{"formula": "monoclinic FePS3", "sg": "C2/m", "xc": "HSE", "spin moment of iron [Bohr magnetons]": 3.57, "experimental value": "ordered moment 4.52 μB (monoclinic layered, single crystal, for Fe, 2 K, single-crystal neutron diffraction)"}
{"formula": "YCu2", "sg": "Imma", "xc": "PET-OMATPES (a learned potential that was trained on r2SCAN), at its own relaxed structure and not DFT's", "E_form [eV per atom]": -0.26}
{"formula": "rutile TiO2", "sg": "P42/mnm", "xc": "BEEF-vdW", "isotropic modulus of rigidity [GPa]": 109, "effective isotropic Young modulus Y [GPa]": 276, "ν (polycrystalline)": 0.270, "C11 [GPa]": 251, "C12 [GPa]": 160, "C13 [GPa]": 142, "experimental value": "shear modulus 110 GPa (rutile, 298 K), Young's modulus 283 GPa (rutile, ceramic), Poisson's ratio 0.29 (rutile), C11 269 GPa, C12 177.96 GPa (rutile, single crystal, 298 K), C13 147 GPa (single crystal, 300 K)"}
{"formula": "cubic TbN", "sg": "Fm-3m", "xc": "r2SCAN0", "remark": "4f levels left out", "theoretical E_gap [eV]": 1.68}
{"formula": "NbSbO4", "sg": "Pna21", "xc": "PBE+D3", "unit-cell parameter a [Å]": 5.586, "cell length b [Å]": 4.934, "lattice constant c [Å]": 11.858, "experimental value": "a = 5.557, b = 4.932, c = 11.795 Å (diffraction, on the paper's own axes)"}
{"formula": "eulytine-type Bi4Ge3O12", "case": "r²SCAN-relaxed geometry", "xc": "CAM-B3LYP", "theoretical E_gap [eV]": 7.92, "experimental value": "band gap 4.1 eV (eulytite, 298 K, approximate)"}
{"formula": "zinc-blende InP", "sg": "F-43m", "xc": "BLYP", "zone-center transverse-optic mode frequency ω_TO [cm-1]": 267, "experimental value": "zone-centre TO phonon 304 cm⁻¹ (300 K, Raman)"}
{"formula": "ilmenite FeTiO3", "sg": "R-3", "xc": "vdW-DF2", "volume [Å³/atom]": 11.1, "experimental value": "volume 10.53 Å³/atom (diffraction)"}
{"formula": "cubic ZrO2", "xc": "RPBE", "highest Γ-point phonon frequency including LO-TO splitting [cm-1]": 621, "LO(Γ) frequency [cm-1]": 621, "experimental value": "zone-centre LO phonon 680 cm⁻¹ (fluorite)"}
{"formula": "orthorhombic EuBiW2O9", "sg": "Pnma", "xc": "B3LYP", "volume [Å³/atom]": 14.6, "experimental value": "volume 13.99 Å³/atom (293 K, diffraction)"}
{"formula": "monoclinic KOH", "sg": "P21/c", "xc": "vdW-DF2", "unit-cell parameter a [Å]": 6.087, "cell length b [Å]": 4.004, "lattice constant c [Å]": 8.066, "β angle [°]": 114.75, "experimental value": "a = 5.947 Å (77 K, neutron powder diffraction, on the paper's own axes)"}
{"formula": "monoclinic HfB2O5", "sg": "P21/c", "xc": "r2SCAN, corrected for spin-orbit coupling", "E_form [eV per atom]": -3.04}
{"formula": "ceria (CeO2)", "xc": "RPBE", "isotropic modulus of rigidity [GPa]": 62.4, "effective isotropic Young modulus Y [GPa]": 166, "ν (polycrystalline)": 0.328, "C11 [GPa]": 314, "C12 [GPa]": 83.5, "C13 [GPa]": 83.5, "experimental value": "shear modulus 82.7 GPa (cubic fluorite, ceramic, ultrasonic shear sound speed and XRD density), Young's modulus 249 GPa (fluorite, polycrystal, 298 K), Poisson's ratio 0.311 (cubic), C11 403 GPa (fluorite, single crystal, 298 K), C12 105 GPa (fluorite, single crystal, 298 K)"}
{"formula": "chalcopyrite ZnSiP2", "sg": "I-42d", "xc": "revPBE+D3", "bulk modulus K [GPa]": 97, "experimental value": "bulk modulus 97.5 GPa (powder)"}
{"formula": "fluorite EuF2", "xc": "optB88-vdW", "remark": "the same as its TO mode, since it is a metal in this method", "LO(Γ) frequency [cm-1]": 177, "experimental value": "zone-centre LO phonon 347 cm⁻¹ (fluorite, 298 K)"}
{"formula": "hexagonal Hg3AsS4Br", "sg": "P63mc", "xc": "LAK", "E_form [eV per atom]": -0.18}
{"formula": "hexagonal Ti2Ga", "sg": "P63/mmc", "xc": "r2SCAN+D3", "unit-cell parameter a [Å]": 4.489, "lattice constant c [Å]": 5.420, "experimental value": "a = 4.51, c = 5.5 Å (B8_2)"}
{"formula": "orthorhombic SrMgSnSe4", "sg": "Fdd2", "xc": "HSE06, corrected for spin-orbit coupling", "E_form [eV per atom]": -1.24}
{"formula": "α-Sn", "sg": "Fd-3m", "case": "on the r2SCAN structure", "xc": "HSE06 with spin-orbit coupling", "theoretical E_gap [eV]": 0.00, "experimental value": "band gap 0 eV (at an unstated temperature)"}
{"formula": "rock-salt SrS", "sg": "Fm-3m", "xc": "rVV10", "remark": "without LO-TO splitting", "highest phonon wavenumber at q = 0 (without LO–TO splitting) [cm-1]": 183, "experimental value": "zone-centre TO phonon 194 cm⁻¹ (NaCl type)"}
{"formula": "USi3", "sg": "Pm-3m", "xc": "r²SCAN", "unit-cell parameter a [Å]": 4.005, "experimental value": "a = 4.035 Å (X-ray diffraction)"}
{"formula": "Fe3Si", "sg": "Fm-3m", "xc": "MS2", "E_form [eV per atom]": -0.26, "experimental value": "formation enthalpy -94.13 kJ/mol"}
{"formula": "cubic CsPbCl3", "sg": "Pm-3m", "xc": "RPBE", "bulk modulus K [GPa]": 18, "experimental value": "bulk modulus 20.5 GPa (cubic perovskite, 323 K, adiabatic, from single-crystal constants, pulse ultrasonic elastic constants)"}
{"formula": "CdSb-type ZnSb", "xc": "r2SCAN+D4", "C33 [GPa]": 104, "C44 [GPa]": 23.2, "C66 [GPa]": 38.8}